Simulation summary

Cu3SbSe3 in Pnma was studied in BEEF-vdW, where its mean atomic volume equals 22.2 Å^3/atom. Experimentally, it has a volume of 20.70 Å³/atom (diffraction). Within PBE+D3, geikielite (magnesium titanate) in R-3 is found to have a static k value of 19.0. Experiment gives it a static permittivity of 16 (ceramic, at 1 MHz). Within vdW-DF2, ThO2 (thorium dioxide) in Fm-3m is found to have a ΔEf of -4.28 eV atom⁻¹. When it is measured, the formation enthalpy is -1227 kJ/mol (298.15 K, quoted from Huber et al.). Within MS2, InNaTe2 in I4/mcm is found to have a mean atomic volume of 30.4 Å^3/atom. When it is measured, the volume is 31.53 Å³/atom (diffraction). alpha-beryllium hydride in Ibam was studied in BEEF-vdW, with its ensemble's spread, where its ΔEf equals -0.05 eV atom⁻¹. In experiments on BeH2 (amorphous), the formation enthalpy is -19 kJ/mol. OsO2 in P42/mnm was studied in HSE06, where its μ_spin(Os) equals 0.89 Bohr magnetons. Within r²SCANh, zircon-type erbium phosphate (remark: 4f levels left out) is found to have a calculated Eg^dir of 7.95 eV. Within B3LYP, hcp ruthenium is found to have a mean atomic volume of 13.8 Å^3/atom. In experiments on Ru (P63/mmc), the volume is 13.55 Å³/atom (diffraction). chalcopyrite zinc silicon phosphide was studied in SCAN, where its a equals 5.360 Å and its c-axis lattice parameter equals 10.440 Å. Experimentally, ZnSiP2 (I-42d) has a = 5.4, c = 10.44 Å. CaZnOS in P63mc (on the r2SCAN structure) was studied in an optimally tuned hybrid with spin-orbit coupling, where its calculated Eg^dir equals 4.92 eV. Experiment gives it a band gap of 3.7 eV (hexagonal). Within LAK, LiGdF4 (lithium gadolinium fluoride) in I41/a is found to have an a of 5.213 Å and a c-axis lattice parameter of 11.043 Å. Within r2SCAN, rock salt potassium bromide is found to have a C33 of 38.7 GPa, a C44 of 5.3 GPa and a C66 of 5.3 GPa. Experiment gives KBr (Fm-3m) a C44 of 5.05 GPa (adiabatic). Within r²SCAN+D4, FeLa4Sb2S10 in Pbcm is found to have a ΔEf of -1.68 eV atom⁻¹. Within PBEsol, FeAl2O4 (iron aluminate) in Fd-3m is found to have a mean atomic volume of 9.6 Å^3/atom. Experimentally, it has a volume of 9.69 Å³/atom (diffraction). MoF5 (molybdenum pentafluoride) in C2/m was studied in RPBE (remark: it relaxed far from the starting structure), where its μ_spin(Mo) equals 0.46 Bohr magnetons. Within HSEsol, Ce2O3 (cerium(III) oxide) in P-3m1 is found to have a calculated Eg^dir of 2.58 eV. In experiments on it, the band gap is 2.4 eV (optical measurement). 2MC-Sb5O7I was studied in r2SCAN, where its ΔEf equals -1.31 eV atom⁻¹. Within an optimally tuned hybrid with spin-orbit coupling, Bi12GeO20 in I23 (geometry optimized with r2SCAN) is found to have a calculated Eg^dir of 3.80 eV. KNb3O8 in Cmcm was studied in r2SCAN, where its a equals 3.798 Å, its b lattice parameter equals 21.345 Å and its c-axis lattice parameter equals 8.958 Å. Measurements on KNb3O8 (Cmcm) find a = 3.799, b = 21.16, c = 8.903 Å (diffraction, on the paper's own axes). Within r²SCANh, Mg10Si3O18H4 in Pnn2 is found to have a bulk elastic modulus of 156 GPa. As measured, Mg10Si3O18H4 (superhydrous phase B, Pnnm) has a bulk modulus of 132.2 GPa (300 K, Birch-Murnaghan fit, pressure derivative fixed at 5.8, in situ X-ray diffraction). ErPt2 in Fd-3m was studied in r²SCAN+D3, where its ΔEf equals -1.20 eV atom⁻¹. In experiments on ErPt2 (Fd-3m), the formation enthalpy is -323.3 kJ/mol (powder, direct synthesis calorimetry). inverse Heusler GaCoFe2 was studied in PBEsol, where its ΔEf equals -0.15 eV atom⁻¹. Within HSE06+D3, Co2B (dicobalt boride) in I4/mcm is found to have a mean atomic volume of 8.7 Å^3/atom. In experiments on Co2B (I4/mcm), the volume is 8.85 Å³/atom (diffraction). Within MS2, NaB15 in Imma is found to have a ΔEf of -0.07 eV atom⁻¹.